- rhombohedral CsHfReN<sub>4</sub>(0001) slab (R-3m): r2SCAN surface energy σ 0.10 J m⁻²
- hexagonal ZrNi<sub>5</sub> (P6<sub>3</sub>mc): r2SCAN mean E<sub>vac</sub> for a set of vacancies 1.87 eV
- tetragonal NaSr<sub>4</sub>GeSe<sub>4</sub> (P-4), no spin: r2SCAN crystal density 4.20 g cm⁻³, energy of cohesion 4.12 eV/atom
- trigonal Zr<sub>2</sub>AsO<sub>2</sub> (P-3m1): r2SCAN crystal density 6.44 g cm⁻³, energy above the lowest-energy combination of other phases 222 meV atom⁻¹, energy of cohesion 6.54 eV/atom, density of states at the Fermi energy 0.59 per eV per atom
- hexagonal YNi<sub>2</sub> (P6/mmm): LDA magnetization M 0.00 μB per atom
- rhombohedral YZrRe<sub>3</sub>Os(0001) slab (R3m): r2SCAN surface energy σ 2.47 J m⁻²
- rhombohedral SrSi(BO<sub>3</sub>)<sub>2</sub>(10-14) slab (R-3): r²SCAN+rVV10 depth of the valence band maximum below the vacuum level in semilocal DFT 7.30 eV, electron affinity χ from a semilocal functional 0.96 eV
- rhombohedral Mn<sub>2</sub>CrSbO<sub>6</sub> (R3): r²SCAN+U mean atomic volume 11.3 Å^3/atom [observed: Mn2CrSbO6 (P21/c): volume = 10.63 Å³/atom (300 K, diffraction)]
- orthorhombic Rb<sub>2</sub>HgF<sub>4</sub> (Cmce): r²SCAN+rVV10 magnetization M 0.00 μB per atom
- Cs2W2O7 (P21212): r²SCAN+U+rVV10 mean atomic volume 16.5 Å^3/atom
- half-Heusler ScRhTe: r2SCAN K<sub>0</sub> 121 GPa
- RbBaHf6N9 (Imm2): r2SCAN K<sub>0</sub> 162 GPa
- tetragonal Sn<sub>16</sub>HTe<sub>16</sub> (I4mm), no spin: r²SCAN+rVV10 mean atomic volume 31.1 Å^3/atom
- trigonal WO<sub>3</sub> (tungstia) (P-3): r2SCAN crystal density 4.48 g cm⁻³, energy above the lowest-energy combination of other phases 82 meV atom⁻¹, energy of cohesion 6.35 eV/atom [observed: WO3 (P21/c): density = 7.16 g/cm³ (specific gravity), cohesive energy = 2439.8 kJ/mol (atomisation enthalpy at 298 K)]
- cubic Cd<sub>16</sub>PdTe<sub>16</sub> (I-43m): HSE06 calculated SOC-corrected band gap 1.09 eV
- orthorhombic YTcSi<sub>2</sub>(061) slab (Cmcm): r2SCAN work function 4.15 eV
- monoclinic CsAuTeSe<sub>2</sub> (C2/m): r²SCAN+rVV10 magnetization M 0.00 μB per atom
- CsNb2Ge2As2 (I4/mmm): r²SCAN+rVV10 mean atomic volume 21.4 Å^3/atom
- tetragonal K<sub>2</sub>Cd<sub>2</sub>AsI<sub>3</sub> (P-4m2), V<sub>I</sub> center: the study of a defect in DD-RSH-CAM (on r²SCAN+rVV10's structures) DD-RSH-CAM donor transition level below the conduction band minimum 0.80 eV, DD-RSH-CAM acceptor ionisation energy of the defect, measured from the valence band edge 1.75 eV, ΔE between deepest V<sub>anion</sub> level and nearest band edge (DD-RSH-CAM) 0.80 eV
- monoclinic Rb<sub>2</sub>SrB<sub>3</sub>CN<sub>2</sub> (C2): r²SCAN+rVV10 shear modulus 22 GPa, Young's modulus (Y) 55 GPa
- Ta2Nb4AuBi (Cmcm): r2SCAN K<sub>0</sub> 127 GPa
- SrNb2O3 (I4/mmm): r2SCAN formation energy from the elements -2.42 eV/atom
- monoclinic Ca<sub>2</sub>Gd<sub>3</sub>Bi<sub>3</sub>TeO<sub>13</sub> (C2/m): r2SCAN shear modulus 17 GPa, Young's modulus (Y) 46 GPa
- trigonal Li<sub>2</sub>Sr<sub>3</sub>GeSe<sub>2</sub> (P-3m1): r2SCAN K<sub>0</sub> 38 GPa